DFT results

LaMnNi2 in #166 was studied in r²SCAN, where its CIE 1976 lightness equals 80, its CIE 1976 a* coordinate equals -1, its CIELAB b* equals 2 and its CIELAB chroma C* equals 2.
Within r²SCAN+rVV10, USnSe3 in P21/m is found to have an average electron effective mass of 3.50 mₑ.
Within r²SCAN, Y7Pt2S2 in Imm2 is found to have a calculated bandgap energy of 0.00 eV.
Within r²SCAN, SrLa2Ga4 in #71 is found to have a ΔEf of -0.64 eV atom⁻¹.
Within r²SCAN, Pt6InAl in #123 is found to have a calculated energy gap including spin-orbit interaction of 0.00 eV.
RaFeOsO6 in #149 was studied in r²SCAN+U shifted to the HSE06 gap, where its refractive index for 589 nm light polarised normal to the c axis equals 2.50 and its refractive index for 589 nm light polarised parallel to the c-axis equals 2.62.
Pd3Bi in #194 was studied in r²SCAN, where its hyperbolic bandwidth equals 0.00 eV and its average interband dielectric loss factor ε″ over the 800–2500 nm band equals 39.
Cu2FeSbO6 in #1 was studied in r²SCAN+U, where its stiffness matrix element C45 equals 3.3 GPa, its stiffness matrix element C46 equals 10.7 GPa and its stiffness matrix element C56 equals -6.3 GPa.
Within r²SCAN, YHfCoAs2 in #186 is found to have an average net Bader charge per Y atom of 1.72 e, an average net Bader charge per Hf atom of 1.67 e, an average net Bader charge per Co atom of -0.54 e and an average net Bader charge per As atom of -1.43 e.
Gd3ReO8 in #14 was studied in r²SCAN, where its 2p-projected electron count per O site in the occupied bands equals 4.8 and its occupied O 2p band center relative to the valence band maximum equals -2.21 eV.
Within r²SCAN, LaFeGeN in P4/nmm is found to have a 4s-projected electron count per Ge site in the occupied bands of 1.3, a Ge 4s-band center vs. EF (occupied states) of -8.90 eV, a 4p-projected electron count per Ge site in the occupied bands of 2.7, a Ge 4p-band center vs. EF (occupied states) of -3.44 eV, a 2p-projected electron count per N site in the occupied bands of 4.0 and a N 2p-band center vs. EF (occupied states) of -3.39 eV.
Within r²SCAN, BaIr2 in #191 (remark: metallic, and in good metals electrons carry most of the heat) is found to have a Pugh ratio (K/G) of 2.96, a longitudinal acoustic velocity of 3.63 km/s, a vt of 1.75 km/s, a Debye velocity of 1.97 km/s, a Debye temperature θD of 198 K and a theoretical minimum κL of 0.45 W m-1 K-1. Measurements on BaIr2 (Fd-3m) find a Debye temperature of 147 K (polycrystal, calorimetric, T³ term of the low-temperature heat capacity).
Within r²SCAN+rVV10, BaHg3Sb in #107 is found to have a ΔEf of -0.53 eV atom⁻¹.
LiScP2O7 in P21 was studied in r²SCAN, where its 3d-projected electron count per Sc site in the occupied bands equals 1.1, its occupied Sc 3d band center relative to the valence band maximum equals -3.31 eV, its 3p-projected electron count per P site in the occupied bands equals 1.1, its occupied P 3p band center relative to the valence band maximum equals -5.07 eV, its 2p-projected electron count per O site in the occupied bands equals 5.0 and its occupied O 2p band center relative to the valence band maximum equals -2.68 eV.
Within r²SCAN, Sc14ZrAl in #38 is found to have a principal component of the electric field gradient at the zirconium site of 3.90 ×10²¹ V/m², an EFG asymmetry (Zr) of 0.36, a Zr quadrupolar coupling constant CQ (absolute value) of 16.6 MHz, a highest NQR transition frequency for Zr of 4.86 MHz, a principal component of the electric field gradient at the aluminum site of -2.43 ×10²¹ V/m² and an EFG asymmetry (Al) of 0.27.
Sr6In2Ga in #69 was studied in r²SCAN, where its unscreened Drude plasma energy equals 3.76 eV, its lowest bare plasma energy over all polarisations equals 3.65 eV, its energy of the lowest-lying plasmon equals 9.43 eV, its −ε′/ε″ (633 nm) equals 1.2, its solar absorptance αs (opaque) equals 36 % and its VLT (10 nm film) equals 56 %.